Simulation summary

Pb3HgTe4 [P4/mmm, no. 123] / vdW-DF-cx / formation energy from the elements: -0.30 eV/atom
TiRu4NiAl2 [R-3m, no. 166] / r2SCAN+rVV10 / formation energy from the elements: -0.55 eV/atom
Sc3HfCo4 [Pmmm, no. 47], (001) plane strained biaxially by -1.5% / BEEF-vdW / total magnetic moment per atom: 0.18 μB per atom
Gd2B3C2 [Cmmm, no. 65] / DFT-PBEsol / total magnetic moment per atom: 2.02 μB per atom
Bi8Se3 [R-3m, no. 166] / rev-vdW-DF2 / volume per atom: 32.4 A^3/atom
AgZnGaS3 [Cm, no. 8], (001) plane strained biaxially by +2% / DFT-HSE06 / maximum distance from Zn to its first-shell neighbors: 2.426 Å
Ir7Hg [Fm-3m, no. 225], (111) plane strained biaxially by -0.5% / DFT-PBEsol / volume per atom: 14.6 A^3/atom
TiNi7 [P-6m2, no. 187] / DFT (LDA) (remark: doubtful) / density of states N(E) averaged over approximately EF ± 0.2 eV: 1.547 states/eV per atom
tribromofluoromethane (CBr3F) [Pnma, no. 62], 1.5 GPa / DD-RSH-CAM / calculated Eg: 6.23 eV
Ti2CoSb [P21/m, no. 11] / PET-OMat-S (machine-learned potential) / shear modulus (VRH average): 56.47 GPa / Young's modulus (Voigt–Reuss–Hill average): 145.6 GPa / ν_VRH: 0.289 / isotropic aggregate VP: 5.334 km/s / S-wave velocity of the polycrystalline material: 2.905 km/s / ΘD (elastic): 374.1 K
Ga2SeTe2 [Imm2, no. 44], uniaxial strain ε = +1.5% along [100] / DFT-r2SCAN / CBM effective mass: 0.16 m_0
TiVF6 [I4/mmm] / DFT-PBEsol / calculated Eg: 0.34 eV
Mg4CdS3Se2 [R3m] / DFT-PBEsol / harmonic mean of the directional hole effective masses: 0.505 m_0
ordered Hf0.5Ti0.5GeO4 [I-4, no. 82], (001) plane strained biaxially by -0.8% / PET-MAD-S 1.6 (machine-learned potential) / volume per atom: 9.8 A^3/atom
HfSnPt2Se8 [P2/m], +1.5% biaxial strain in the (001) plane, other dimensions held / DFT-HSE06 / calculated Eg: 0.78 eV
C8H6F3NO [P-1, no. 2], 3 GPa / HSE06+D3(BJ) / calculated Eg: 4.23 eV
Sr4AuCd3 [Pmm2, no. 25] / DFT-HSE06 / density of states N(E) averaged over approximately EF ± 0.2 eV: 0.680 states/eV per atom
In5AlP5Sb [Pmm2, no. 25], uniaxial strain ε = -2% along [100] / DFT-HSE06 / calculated smallest direct gap: 0.922 eV
VAg3 [Pm-3m, no. 221] / WC / elastic constant C11: 128.3 GPa / elastic constant C12: 102.6 GPa / elastic constant C44: 56.56 GPa / ν_VRH: 0.370 / isotropic aggregate VP: 4.067 km/s / S-wave velocity of the polycrystalline material: 1.845 km/s
RuCuAl [Imma, no. 74], uniaxial strain ε = +1% along [001] / DFT-r2SCAN / volume per atom: 13.0 A^3/atom
CaPdSn4 [Cmcm, no. 63] / GAM (remark: doubtful: it includes the strain energy of another functional's geometry) / formation energy from the elements: -0.21 eV/atom
Cu2SiS3 [Cm, no. 8] / DFT-r2SCAN / crystal density: 3.964 g/cm³ / mean NN distance: 2.161 Å / a: 6.375 Å / unit cell dimension b: 11.05 Å / c lattice constant: 6.350 Å / β (conventional cell): 109.6 deg; vs experiment: Cu2SiS3 (tetragonal): density 3.63 g/cm³ (300 K, low-temperature allotrope)
1T-molybdenum disulfide, 1 GPa / rev-vdW-DF2 / volume per atom: 17.2 A^3/atom; vs experiment: MoS2 (R3m) at ambient pressure: volume 17.68 Å³/atom (diffraction)
Y4SnTe4 [C2/m, no. 12], (100) plane strained biaxially by +0.75% / AM05 / density of states N(E) averaged over approximately EF ± 0.2 eV: 0.117 states/eV per atom